## ScInN₂ in P6̄m2, +3.6% uniaxial strain along [0001], other dimensions held
PET-OMat-S (machine-learned potential) results
lowest q = 0 optical phonon frequency ν_opt (minus sign if imaginary): -136.8 1/cm

## GeSi₂O₆ in C222, +2.25% biaxial strain in the (001) plane
r2SCAN+D3(BJ) results
strain-induced change in total energy: 5.583 meV per atom
mean in-plane stress (negative in compression): 2.776 GPa

## Y2O3 in R-3c, -1.6% biaxial strain in the (11-20) plane
PBE0@PBE results
theoretical Eg^dir: 6.912 eV
observed: unstrained Y2O3 (Ia-3): band gap = 5.6 eV (approximate value)

## AgIn in P6̄m2, +3% biaxial strain in the (0001) plane
GGA-PBEsol results
atomic volume: 21 Å3/atom

## CaCdBr₄ in C2/m
r²SCAN results
theoretical band-gap energy: 3.6 eV

## C54 TiSi₂ in Fddd
TPSS results
theoretical band-gap energy: 0.0 eV
observed: band gap = 0 eV (a metal, no gap)

## Ni₂VSi in Pmm2
PW91 results
DOS within ~0.2 eV of EF: 0.748 states/eV per atom
mean Fermi speed: 2.598 10⁵ m/s

## ScCu3In2O6 in C2/m
MACE-MPA-0 (machine-learned potential) results
lowest q = 0 optical phonon frequency ν_opt (minus sign if imaginary): 59.69 1/cm

## NaBiS₂ in R3̄m
GGA-PBE results
theoretical band-gap energy: 1.5 eV
observed: NaBiS2 (alloy, Fm-3m): band gap = 1.4 eV (nanostructure, optical absorption)

## Hf₂ZrTiSe₈ in P4̄2m
GGA-PBE results
theoretical Eg^dir: 0.289 eV

## BiMn₂ScO₆ in R3, -2.4% biaxial strain in the (0001) plane
LDA+U results
net magnetization: 0.8 μB per atom

## LaIn₆ in P4/nbm, +3% uniaxial strain along [100]
WC results
DOS within ~0.4 eV of EF: 0.287 states/eV per atom